{"compound": "HfSiCSn", "space_group": "P3m1", "method": "DFT (PBEsol)", "ΔE_f [eV per atom]": 0.68}
{"compound": "TiZr₄N₅", "space_group": "R-3m", "method": "SCAN", "remark": "doubtful: it includes the strain energy of another functional's geometry", "ΔE_f [eV per atom]": -1.96}
{"compound": "rutile-type PdF₂", "space_group": "P4₂/mnm", "experiment": "formation enthalpy -495 kJ/mol (at 298 K, by solution calorimetry)", "method": "PW91", "remark": "doubtful: it includes the strain energy of another functional's geometry", "ΔE_f [eV per atom]": -1.06}
{"compound": "TiSi₅N₈", "space_group": "Pm", "method": "SevenNet-0 (machine-learned potential)", "ΔE_f [eV per atom]": -1.14}
{"compound": "Zr₂NC", "space_group": "R-3m", "method": "DFT (PBEsol)", "ΔE_f [eV per atom]": -1.50}
{"compound": "Mn4FeGaO7", "space_group": "P63/mmc", "method": "PBE+U", "ΔE_f [eV per atom]": -1.89}
{"compound": "Ba3Mg2ZnB3O9F3", "space_group": "R3", "method": "SevenNet-0 (machine-learned potential)", "ΔE_f [eV per atom]": -2.86}
{"compound": "Pt2GeSi", "space_group": "Pmma", "method": "DFT-LDA", "remark": "doubtful: it includes the strain energy of another functional's geometry", "ΔE_f [eV per atom]": -0.50}
{"compound": "SnNbS2Se2", "space_group": "P3m1", "method": "optB88-vdW", "ΔE_f [eV per atom]": -0.65}
{"compound": "AlNbC2", "space_group": "R-3m", "method": "MACE-MPA-0 (machine-learned potential)", "ΔE_f [eV per atom]": -0.02}
{"compound": "Ti3P-type Ta₃Si", "experiment": "formation enthalpy -154 kJ/mol (298 K)", "method": "MACE-MPA-0 (machine-learned potential)", "ΔE_f [eV per atom]": -0.45}
{"compound": "ScB2N3", "space_group": "Amm2", "method": "revPBE", "remark": "doubtful: it includes the strain energy of another functional's geometry", "ΔE_f [eV per atom]": -0.91}